Formula; Symmetry; Case; Method; Remark; Result; lab value
LiHf2Rh4In; R-3m; -; PBEsol; -; density of states within about 0.4 eV of the Fermi energy 0.294 states/eV per atom; -
CuPt-ordered InGaSb2(11-20); -; 4.5 Å film; LDA; -; EA 3.98 eV; -
Sn2GeSi5; Amm2; neutral Sn vacancy (next to 4 Si), 32-atom cell, from the pure elements; rSCAN; doubtful: it includes the strain energy of another functional's geometry; defect formation enthalpy ΔH_f 2.70 eV; -
Re4As6S3; R3m; -; PBE; doubtful; density of states within about 0.4 eV of the Fermi energy 0.086 states/eV per atom; -
C15 YIr2; Fd-3m; -; MS2; -; density of states within about 0.4 eV of the Fermi energy 0.770 states/eV per atom; -
M'-type YTaO4; -; -; MACE-MPA-0+D3(BJ) (machine-learned potential); -; volume 12.4 Å^3/atom; volume 12.22 Å³/atom (diffraction)
Ni4AgCuSn2; R-3m; -; PBEsol; -; "cell length a 4.233 Å; cell length c 20.84 Å"; -
KTaO3; Pm-3m; -; WC; -; volume 12.7 Å^3/atom; volume 12.69 Å³/atom (298 K, diffraction)
Cd2SSe(11-20); P3m1; 8.4 Å film; PBE+D3(BJ); -; computed smallest valence-to-conduction band gap at the same k-point 1.751 eV; -
YSc2N3; P4/mmm; -; PBEsol; -; "cell length a 3.270 Å; cell length c 13.79 Å"; -
In2Ga(0 0 1); I4/mmm; 6.3 Å film; PET-OMAD-S (machine-learned potential); -; surface energy per unit area 0.43 J/m2; -
AlBP2; P-4m2; neutral point defect V_B, 32-atom cell; revPBE; doubtful: the moment doesn't fit the electron count, so bands are partly filled on this k-mesh; "total spin magnetic moment of the cell 0.792 μB; largest atomic spin magnetic moment 0.064 μB"; -
Y2ScGaN4; R3m; -; PBE; -; computed energy band gap 0.55 eV; -
Ca4BiAs; I4mm; Si substituting for As, 1 in 5; PBEsol; -; "total spin magnetic moment of the cell 1.003 μB; largest atomic spin magnetic moment 0.012 μB"; -
C54 TiSi2; Fddd; (001) surface, 6.4 Å film; PBE; -; density of states within about 0.2 eV of the Fermi energy 0.883 states/eV per atom; -
In2SeS; P6_3mc; ultrathin sheet, 2 layers; HSE06@PBE; doubtful; EA 4.27 eV; -
gamma-GaSe; -; neutral point defect Se_i, under +2% of biaxial strain in the (0001) plane, 64-atom cell, Se-rich; PET-MAD-S 1.6 (machine-learned potential); doubtful: it includes the strain energy of another functional's geometry; defect formation enthalpy ΔH_f 1.08 eV; -
InGa2As3; Cm; neutral point defect V_Ga, 30-atom cell, from the pure elements; revPBE+D3; doubtful: it includes the strain energy of another functional's geometry; defect formation enthalpy ΔH_f 3.36 eV; -
InGaNAs(11-20); P3m1; 7.5 Å film; PBEsol; -; IP 5.09 eV; -
IrPtNi2Si4; Pm; -; PBEsol; -; "cell length a 5.278 Å; lattice parameter b 3.470 Å; cell length c 5.793 Å"; -
CoH; Fm-3m; -; AM05; -; total magnetic moment per atom 0.60 μ_B/atom; -
InBNSb; P3m1; (11-20) surface, 3.6 Å film; rev-vdW-DF2; -; IP 4.54 eV; -
Sn2STe; R-3m; (11-20) surface, 6.4 Å film; PBE; -; E_vac − E_F 4.27 eV; -
Ni2GeSi(0 1 0); P2_1/m; 5.1 Å film; PBE; -; "average nearest-neighbor distance ⟨d_NN⟩ 2.282 Å; film thickness (nucleus to nucleus) 3.434 Å; shortest interatomic distance d_min 2.253 Å"; -
Cd3HgZn4Se8; R3m; neutral point defect Cd_i, 32-atom cell, from the pure elements; PBE+D3; doubtful: it includes the strain energy of another functional's geometry; defect formation enthalpy ΔH_f 1.36 eV; -
ZnSiCS; R3m; -; PBEsol; -; volume 13.9 Å^3/atom; -
NiCu2; Immm; -; PBEsol; -; volume 10.9 Å^3/atom; -
HfTaC2(10-10); R-3m; 3.7 Å film; PBE; -; density of states within about 0.2 eV of the Fermi energy 0.332 states/eV per atom; -
Ga5P3As2; R3m; -; PBE; -; orientationally averaged effective hole mass (harmonic average) 0.136 m_e; -
Sr2N; R-3m; -; PBE; -; "density of states within about 0.2 eV of the Fermi energy 0.321 states/eV per atom; mean Fermi speed 4.651 10⁵ m/s"; -
AlB2N3; Cmc2_1; neutral point defect V_Al, 48-atom cell; PBE; -; "computed max. energy gap near E_F 3.866 eV; computed energy separation between the highest filled and lowest empty states 0.000 eV"; -
In4Sb3As; P-43m; neutral point defect Sb_As, 32-atom cell, from the pure elements; MACE-MPA-0 (machine-learned potential); -; defect formation enthalpy ΔH_f 0.21 eV; -